TlYSSe (P$\bar{6}$m2), -3.6% uniaxial strain along [0001]
functional: r2SCAN
volume: 27.2 Å³ per atom

9R-RuBaO$_3$
functional: vdW-DF3-opt1
volume: 13.5 Å³ per atom
experiment: volume 13.78 Å³/atom (diffraction)

wurtzite AlAs (P6$_3$mc)
functional: PBEsol
volume: 22.9 Å³ per atom
experiment: AlAs (F-43m): volume 22.67 Å³/atom (diffraction)

Pt$_3$Ti$_2$ZrSi$_3$ (P3m1), -2% biaxial strain in the (0001) plane
functional: PET-OMat-S (machine-learned potential)
volume: 17.4 Å³ per atom

CdLi$_2$I$_4$ (Cmmm)
functional: OFR2
volume: 30.0 Å³ per atom

alpha-PbO (P4/nmm), +1.6% uniaxial strain along [100]
functional: LDA
volume: 19.0 Å³ per atom
experiment: unstrained PbO (P4/nmm): volume 19.64 Å³/atom (diffraction)

HgCd$_3$S$_3$Te (Cm)
functional: Stillinger-Weber (force field)
volume: 26.9 Å³ per atom

TiNbN$_2$ (Pmc2$_1$)
functional: PBEsol
volume: 10.1 Å³ per atom

Al$_3$InP$_3$As (Pm)
functional: HSE06
volume: 22.3 Å³ per atom

Ga$_2$AlN$_3$ (Imm2)
functional: TM
volume: 11.1 Å³ per atom

PtHgCl$_6$ (C2/m), +1.5% uniaxial strain along [001]
functional: MACE-MPA-0+D3(BJ) (machine-learned potential)
volume: 25.2 Å³ per atom

rock-salt ScS, +1.2% uniaxial strain along [110]
functional: PBEsol
volume: 17.2 Å³ per atom
experiment: unstrained ScS (Fm-3m): volume 17.23 Å³/atom (diffraction)

Tl2Ga2SSe3 (R3m)
functional: r²SCAN+D3(BJ)
volume: 26.6 Å³ per atom

CeCo2P2 (I4/mmm)
functional: PBEsol
remark: doubtful
volume: 13.8 Å³ per atom

AgLa$_3$N$_3$ (P4/mmm)
functional: vdW-DF
volume: 19.7 Å³ per atom

InAl$_3$AsBi$_3$ (Amm2)
functional: r²SCAN+D3(BJ)
volume: 30.7 Å³ per atom

CdMgTi$_4$ (Cmmm)
functional: MS-B86bl
volume: 18.5 Å³ per atom

Al$_2$MnV (F$\bar{4}$3m), -1% uniaxial strain along [110]
functional: HISS
volume: 12.4 Å³ per atom

AcLaLi$_4$KCsAs$_4$ (Cm)
functional: r2SCAN
volume: 27.0 Å³ per atom

Ca$_2$SF$_2$ (I4/mmm)
functional: PBEsol
volume: 16.1 Å³ per atom

TiP-type MoC, at 8 GPa
functional: SCAN+rVV10
volume: 10.1 Å³ per atom

Ga$_2$Te$_5$ (Cmc2$_1$)
functional: PET-MAD-S 1.6+D3(BJ) (machine-learned potential)
volume: 32.1 Å³ per atom

Hg$_3$MgSeTe$_3$ (R3m)
functional: r2SCAN
volume: 33.6 Å³ per atom

SrSbBiO$_6$ (P312)
functional: LAK
volume: 15.5 Å³ per atom